Calculated properties

crystal & symmetry & system & functional & remark & result & experiment \\
\hline
HfTiAu4 & P4/mmm & - & r2SCAN+SOC & - & Hf orbital magnetic moment (spin quantization axis along c) 0.002 μB; Ti orbital magnetic moment (spin quantization axis along c) 0.062 μB; orbital contribution to the Ti magnetic moment with spins oriented along the a axis 0.010 μB & - \\
Li$_{5}$O$_{9}$P$_{2}$V & Ibam, #72 & - & r2SCAN+U shifted to the HSE06 gap & - & ν$_{d}$ 9.2 & - \\
R3m Sb2TeSe2(0001) on P-3m1 PtS2(0001) & - & - & r2SCAN+rVV10 & - & interface dipole Δ -0.52 eV & - \\
Au$_{3}$Bi$_{4}$Y$_{3}$ & I$\bar{4}$3d, #220 & oxygen substitutional on bismuth & HSE & - & (-1/-2) double acceptor level above the valence band 0.58 eV; (-1/-2) double acceptor level below the conduction band 0.17 eV; (-2/-3) triple acceptor level above the valence band 0.66 eV; (-2/-3) triple acceptor level below the conduction band 0.09 eV & - \\
ordered ZnGe$_{0.5}$Si$_{0.5}$N$_{2}$ & P2$_{1}$, #4 & - & r²SCAN & signs depend on the cell's orientation & ionic part of the EO coefficient r$_{43}$ -0.16 pm/V; ionic part of the EO coefficient r$_{22}$ 0.42 pm/V; ionic part of the EO coefficient r$_{61}$ -0.13 pm/V; ionic part of the EO coefficient r$_{12}$ -0.41 pm/V; ionic part of the EO coefficient r$_{41}$ -0.01 pm/V; ionic part of the EO coefficient r$_{63}$ 0.02 pm/V & - \\
Cs$_{3}$Er$_{2}$PuS$_{6}$ & C2/m, #12 & - & r2SCAN+rVV10 & 4f levels left out & formation energy per atom including spin-orbit coupling -2.089 eV per atom & - \\
CuNaS$_{3}$Zr & Cmcm, #63 & magnesium substitutional on sodium, under the most favorable growth conditions for the defect & r2SCAN with HSE06 band edges & further charges may be stable & midgap formation energy 0.70 eV & - \\
vertical BiOI/HfNI heterostructure of monolayers & - & - & HSE06 with a spin-orbit shift & unreliable, as it has next to no gap & computed band gap E$_{g}$ of HfNI 1.367 eV; computed band gap E$_{g}$ of BiOI 1.938 eV & - \\
Ga$_{2}$Mg$_{2}$S$_{5}$ & P$\bar{3}$m1, #164 & - & r2SCAN+SOC & - & Seebeck coefficient S (undoped, DOS scattering, 900 K) -996 uV/K & - \\
I4/mmm Ba2ZrO4(001) on P43212 Y2Ge2O7(001) & - & - & r2SCAN+rVV10 & - & work of separation per unit area 1.16 J/m2; shortest interatomic distance across the interface 1.74 Å; interface dipole Δ -3.12 eV & - \\
ordered MoTe$_{0.5}$SeS$_{0.5}$ & P3m1, #156 & - & HSE06+SOC & - & Seebeck coefficient S of the undoped material at 300 K 19 uV/K & - \\
Ba8RhAu4 & R-3m & - & r²SCAN & - & principal component of the electric field gradient at the rhodium site -0.56 ×10²¹ V/m²; (V$_{xx}$ − V$_{yy}$)/V$_{zz}$ at the Rh site 0.00 & - \\
Y8Ru3Au2 & Cmmm & - & r²SCAN & - & principal component of the electric field gradient at the gold site -6.19 ×10²¹ V/m²; (V$_{xx}$ − V$_{yy}$)/V$_{zz}$ at the Au site 0.50; magnitude of e²qQ/h at the Au site 81.9 MHz; highest zero-field quadrupole resonance frequency of the Au nuclei 42.6 MHz & - \\
H-lanthanum orthoborate & P2$_{1}$/m, #11 & oxygen self-interstitial, under the most favorable growth conditions for the defect & r2SCAN with HSE06 band edges & further charges may be stable & midgap formation energy -0.15 eV & - \\
AuBr$_{7}$Fr$_{2}$ & I4/mmm, #139 & - & r2SCAN+rVV10 & - & principal component of the electric field gradient at the gold site 4.87 ×10²¹ V/m²; (V$_{xx}$ − V$_{yy}$)/V$_{zz}$ at the Au site 0.00; magnitude of e²qQ/h at the Au site 64.4 MHz; highest zero-field quadrupole resonance frequency of the Au nuclei 32.2 MHz & - \\
La$_{3}$Ni$_{2}$O$_{8}$Ra & Amm2, #38 & - & r2SCAN+U shifted to the HSE06 gap & - & n at 589 nm 1.74 & - \\
Co$_{3}$MnTi$_{2}$ & P$\bar{3}$m1, #164 & - & r2SCAN+SOC & - & Mn orbital magnetic moment (spin quantization axis along c) 0.014 μB; orbital contribution to the Mn magnetic moment with spins oriented along the a axis 0.014 μB & - \\
a-Y$_{2}$O$_{3}$ & - & nickel in an interstitial position, average over sites & HSE & this method missed its lab check; a learned potential made the glass; only 1 of 5 sites gave a value & vertical transition level (+4 → +3) relative to the valence band maximum 0.85 eV; vertical charge transition level below the CBM, charge +4 to +3 4.37 eV & - \\
a-ScO$_{1.09}$N$_{0.27}$/GaAs interface & - & - & r²SCAN & a learned potential made the glass; this method failed its lab check & ρ (insulator) 3.675 g cm⁻³; electronic contribution to the insulator's dielectric constant 4.837 & - \\
Zn2GaO2N & Cmc21 & Ga vacancy & r2SCAN with HSE06 band edges & - & (+3/+1) transition level above the valence band 0.96 eV; (+3/+1) transition level below the conduction band 1.68 eV & - \\
LaNiCuSn2 & P4/nmm & - & r²SCAN & - & universal anisotropy index (5G_V/G$_{R}$ + K$_{V}$/K$_{R}$ − 6) 0.68 & - \\
Cs$_{2}$FN$_{2}$ & C2/m, #12 & - & HSE & - & computed direct band gap 1.46 eV & - \\
alpha-aluminum(III) oxide & - & complex formed by a hafnium substitutional on aluminum and a chlorine substitutional on oxygen & r²SCAN & - & pair binding energy for (Cl$_{O}$-Hf$_{Al}$)$^{+2}$ from Cl$_{O}^{+1}$ + Hf$_{Al}^{+1}$ (positive = bound) -0.44 eV; pair binding energy for (Cl$_{O}$-Hf$_{Al}$)$^{+1}$ from Cl$_{O}^{+1}$ + Hf$_{Al}^{0}$ (positive = bound) 0.26 eV & - \\
GaIrS$_{2}$Sn & Cm, #8 & - & r²SCAN & - & computed lowest direct bandgap including spin-orbit interaction 0.96 eV & - \\
a-La$_{2}$O$_{3}$ & - & carbon substitutional on lanthanum, average over sites & HSE & this method failed its lab check; a learned potential made the glass & Hubbard correlation energy U_eff of the center with charge 0 -1.93 eV & - \\
Al$_{2}$AsCuSe$_{2}$ & I$\bar{4}$m2, #119 & - & GW (G0W0@r2SCAN) & - & computed electronic band gap 2.1 eV & - \\
GdKNaNbO$_{5}$ & P4/nmm, #129 & - & r2SCAN+SOC & - & magneto-crystalline anisotropy energy density K$_{MCA}$ -0.13 MJ/m³; anisotropy energy E$_{ani}$ -0.11 meV per magnetic atom & - \\
amorphous arsenic-antimony-selenium (6 at.% As, 30 at.% Sb and 64 at.% Se) & - & - & r2SCAN+rVV10 & - & average coordination number 2.420 & - \\
C6H3ClN3S2Se2 & P212121 & - & r2SCAN+rVV10 & - & V/N 14 Å³ per atom & volume 15.08 Å³/atom (295 K, diffraction) \\
IrPt$_{2}$Rh & R3m, #160 & 193Ir nuclear gamma resonance (NGR) spectrum & r²SCAN & - & quadrupole splitting ΔE$_{Q}$ of Ir 0.67 mm/s; principal component of the electric field gradient at the iridium site 4.35 ×10²¹ V/m²; (V$_{xx}$ − V$_{yy}$)/V$_{zz}$ at the Ir site 0.00 & - \\
AuNbPt & Cmcm, #63 & 197Au nuclear gamma resonance (NGR) spectrum & r²SCAN & - & quadrupole splitting ΔE$_{Q}$ of Au 0.62 mm/s; principal component of the electric field gradient at the gold site 5.46 ×10²¹ V/m²; (V$_{xx}$ − V$_{yy}$)/V$_{zz}$ at the Au site 0.63 & - \\
Fe2Pt2Cu & C2/m & - & r2SCAN+SOC & - & Fe orbital moment for magnetization along [0.65 0 1] 0.074 μB; Pt orbital moment for magnetization along [0.65 0 1] 0.088 μB; Cu orbital moment for magnetization along [0.65 0 1] -0.006 μB; Fe orbital moment for magnetization along the b axis 0.064 μB; Pt orbital moment for magnetization along the b axis 0.083 μB; Cu orbital moment for magnetization along the b axis -0.002 μB & - \\